In2SbP in P-4m2 by DFT-LDA => crystallographic density D$_x$ 5.468 g/cc, nearest-neighbor distance averaged over all atoms 2.620 Å, average nearest-neighbor distance around P (CN = 4) 2.575 Å, average nearest-neighbor distance around Sb (CN = 4) 2.754 Å
AlGa$_3$In$_2$N$_6$ in P3m1 by HSE => calculated largest energy gap near the Fermi level 1.594 eV, calculated E$_{LUMO}$ − E$_{HOMO}$ 1.594 eV
hcp iridium(10$\bar{1}$0) surface, slab thickness = 14.3 Å by GGA-PBE => electronic density of states near the Fermi level (within about 0.2 eV) 1.392 states/eV per atom
Sn$_8$AuPd(010) surface in C222, slab thickness = 11.7 Å by PET-OMAD-S (machine-learned potential) => surface formation energy 0.39 J/m2
AlInP2 in P-4m2 by GGA-PBEsol => mean atomic volume 22.7 Å³ per atom
orthorhombic thallium iodide, isolated sheet, 3 ML by HSE06@PBE => electron affinity (EA) 2.76 eV [experimental value: TlI (Cmcm): electron affinity = 3 eV (p-type)]
MoVN$_2$ in P6$_3$/mmc, W-on-vanadium substitution, site fraction 1/8 by GGA-PBEsol (remark: doubtful: it includes the strain energy of another functional's geometry) => substitutional energy 1.58 eV
AlGa$_2$In$_3$N$_6$ in P3m1, Zn-on-In substitution (site 1 of 3), x_Zn = 16.7% by GGA-PBEsol => lattice parameter a 3.313 Å, c-axis length 16.29 Å, doped-site bond distance d$_{avg}$, averaged over the 4 nearest neighbours 2.013 Å, change in average atomic volume -2.492 %
NbTa$_5$C$_3$ in Cm, vanadium-on-Ta substitution (site 1 of 5), x_V = 5% by GGA-PBEsol => electronic density of states near the Fermi level (within about 0.4 eV) 0.338 states/eV per atom
BaSr3Si4N8 in Cm by PET-MAD-S 1.6 (machine-learned potential) => mean atomic volume 14.1 Å³ per atom
CuZrSi$_2$(100) surface in P4/nmm, slab thickness = 7.3 Å by r²SCAN => calculated band gap 0.00 eV
Mo in Im-3m, (110) surface, 6.6 Å film by r²SCAN => electronic density of states near the Fermi level (within about 0.2 eV) 0.902 states/eV per atom
AgCuGa2O4 in P-6m2, (11-20) surface, 4.5 Å film by GGA-PBEsol => nearest-neighbor distance averaged over all atoms 1.870 Å, z$_{max}$ − z$_{min}$ of the slab's atomic positions 3.078 Å, min. internuclear distance 1.805 Å
MoZrSe$_2$Te$_2$ in Cm, isolated sheet, 1 layer thick by rev-vdW-DF2 => work function Φ 4.99 eV
Co$_2$SrAs$_2$ in I4/mmm by AM05 => mean atomic volume 17.6 Å³ per atom
Hg2SeTe in P3m1, (11-20) surface, 8.8 Å film by GGA-PBEsol (remark: doubtful: it includes the strain energy of another functional's geometry) => surface formation energy 0.12 J/m2
MgGaN in P4/nmm, (100) surface, 6.3 Å film by PBEsol+D3(BJ) => electronic density of states near the Fermi level (within about 0.2 eV) 0.175 states/eV per atom
BiSbSe$_3$ in R3m by DFT-LDA => mean atomic volume 26.1 Å³ per atom
Sn2SSe3 in Pm, sheet, 1 layer by HSE06@PBE (remark: doubtful) => ionization energy 6.58 eV
CuAl(11$\bar{2}$0) surface in P$\bar{6}$m2, slab thickness = 13.8 Å by EAM (force field) => surface formation energy 1.42 J/m2
ordered BaI$_{1.75}$Cl$_{0.25}$ in Pm by DFT-LDA => average ε$_∞$ 4.674, zero-frequency electronic refractive index (directional average) 2.162
A-type yttrium oxide(0001) surface, slab thickness = 17.7 Å by revPBE (remark: doubtful: it includes the strain energy of another functional's geometry) => surface formation energy 0.53 J/m2 [experimental value: Y2O3 (cubic, Ia-3): mean surface energy = 1.66 J/m² (surface enthalpy)]
MoGeSi(110) surface in I4mm, slab thickness = 4.6 Å by GGA-PBE => electronic density of states near the Fermi level (within about 0.2 eV) 0.747 states/eV per atom
6H-ZnS in P63mc by GGA-PBE => lattice parameter a 3.848 Å, c-axis length 18.88 Å, crystallographic density D$_x$ 4.011 g/cc, nearest-neighbor distance averaged over all atoms 2.357 Å, min. internuclear distance 2.356 Å [experimental value: a = 3.82, c = 18.71 Å (6H), density = 4.099 g/cm³ (6H)]
zinc silicon nitride(11$\bar{2}$0) surface in P3m1, slab thickness = 4.6 Å by PBEsol+D3(BJ) (remark: doubtful: it includes the strain energy of another functional's geometry) => surface formation energy 2.01 J/m2
yttrium platinum antimonide in F$\bar{4}$3m, neutral Pt monovacancy, 24-atom supercell, referenced to the pure elements by GGA-PBEsol => formation enthalpy 1.64 eV
ScYN$_2$ in Pmmn by DFT-LDA => bulk modulus B 200 GPa
tellurium in Pm$\bar{3}$m by GGA-PBE => Hill-averaged Poisson ratio 0.392, polycrystalline longitudinal sound velocity 3.196 km/s, polycrystalline shear wave velocity 1.345 km/s, elastic Debye temperature θ$_D$ 141.5 K [experimental value: Te (P3121): Debye temperature = 152 K (calorimetric, low-temperature limit); Te (P3221): transverse speed of sound = 1.41 km/s (polycrystal, 98% dense, ultrasonic pulse-echo); Te (hexagonal, P3121): Poisson's ratio = 0.33, longitudinal speed of sound = 2610 m/s, or 2.61 km/s (293 K)]
LaCrGe3 in P63/mmc by GGA-PBE => electronic density of states near the Fermi level (within about 0.4 eV) 0.398 states/eV per atom, spin polarization around the Fermi energy -15.86 %, largest on-site spin moment 1.473 Bohr magnetons [experimental value: ordered moment = 1.4 μB (hexagonal perovskite, for Cr, 5 K, neutron powder diffraction)]
ZnPbO$_2$ in P2$_1$/m by r²SCAN => calculated band gap 2.27 eV
PtTaSe$_4$ in P$\bar{3}$m1, In-on-Pt substitution, site fraction 1/4 by rev-vdW-DF2 => substitutional energy 0.52 eV
BiInCs$_2$Br$_4$Cl$_2$ in I4/mmm by HSE (remark: doubtful: it includes the strain energy of another functional's geometry) => ΔE$_{mix}$ vs. Fm$\bar{3}$m Cs$_2$InBiCl$_6$ and Fm$\bar{3}$m Cs$_2$InBiBr$_6$ 1.259 meV atom⁻¹